At the r2SCAN+rVV10 level, pyrite-type NiS2 shows a net magnetization of 0.00 μ_B/atom.
At the r2SCAN+U level, NiCr(BO3)2 (R-3) shows a bulk modulus K of 184 GPa.
At the r2SCAN level, Y4O4S3 (#38) shows a mean atomic volume of 16.9 Å3/atom.
At the r2SCAN level, Os3V2Si (#139) shows a calculated density of 14.64 g cm⁻³, a decomposition energy (negative if stable) of 5 meV per atom, a cohesive energy of 6.79 eV/atom and a D(E_F) of 0.45 per eV per atom.
At the r2SCAN level, Au2YLuSi2 (#187) shows a calculated density of 10.04 g cm⁻³, a decomposition energy (negative if stable) of 0 meV per atom, a cohesive energy of 4.98 eV/atom and a D(E_F) of 0.29 per eV per atom.
At the r2SCAN+rVV10 level, vacancy-ordered double perovskite Rb2ZrCl6 (Fm-3m) shows a shear modulus μ of 10 GPa and a modulus of elasticity of 24 GPa.
At the r2SCAN level, AlYCs2F6 (#225) shows a formation energy of -3.18 eV/atom.
According to DD-r2SCANH with spin-orbit coupling, CuCaO2Br (#63) has a calculated band gap of 2.90 eV.
At the HSE06 level, ScFeO3 (#160) shows a maximum local magnetic moment of 3.84 μ_B, a magnetisation μ_0M of 0.00 T and a ferromagnetic stabilization energy relative to the lowest competing magnetic order of -205 meV per magnetic atom. As measured, ScFeO3 (R3c) has an ordered moment of 3.71 μB (for Fe, roughly, at 5 K).
According to r2SCAN, V2TaB6 (#191) has a bulk modulus K of 301 GPa.
According to PBE, Ta4WC4 (I4/m) has a mean atomic volume of 12.0 Å3/atom.
According to PBE, Mn2LiO4 (#160) has a mean atomic volume of 10.0 Å3/atom. Measurements on Mn2LiO4 (Fd-3m) find a volume of 10.00 Å³/atom (diffraction).
According to PBE, TiCoGe (P-62m) has a shear modulus μ of 74.9 GPa and a modulus of elasticity of 195 GPa.
According to HSE06, AuLi2P (#62) has a calculated direct band gap of 1.28 eV and a calculated density of 5.66 g cm⁻³.
According to r2SCAN+rVV10, ThI2Cl2 (#74) has a mean atomic volume of 33.2 Å3/atom.
At the r2SCAN level, ThPtH6 (P-6) shows a mean atomic volume of 8.9 Å3/atom.
At the r2SCAN+rVV10 level, ScCuEuS3 (#63) shows a mean atomic volume of 19.2 Å3/atom.
According to r2SCAN+U, huntite-type GdCr3B4O12 has a calculated density of 4.66 g cm⁻³ and a decomposition energy (negative if stable) of 8 meV per atom.
At the HSE06 level, ZrS2I2 (#12) shows a calculated band gap of 2.14 eV.
According to r2SCAN+rVV10, KIF4 (I4/mcm) has a calculated direct band gap of 3.43 eV.
At the r2SCAN level, VTc(SO4)3 (R3) shows a calculated density of 3.25 g cm⁻³, a decomposition energy (negative if stable) of 16 meV per atom, a cohesive energy of 4.74 eV/atom and a D(E_F) of 0.27 per eV per atom.
According to r2SCAN+U fit to orders, Monte Carlo, FeNiOF3 (#31) (transition: Néel) has a Néel temperature T_N from a fit to the energies of magnetic orderings of 186 K.
At the r2SCAN level, LuNa3O3 (#194) shows a net magnetization of 0.00 μ_B/atom.
At the r2SCAN+U level, Ni4LiO4F (#139) (element: Li) shows an E_hull after complete Li extraction of 94 meV per atom.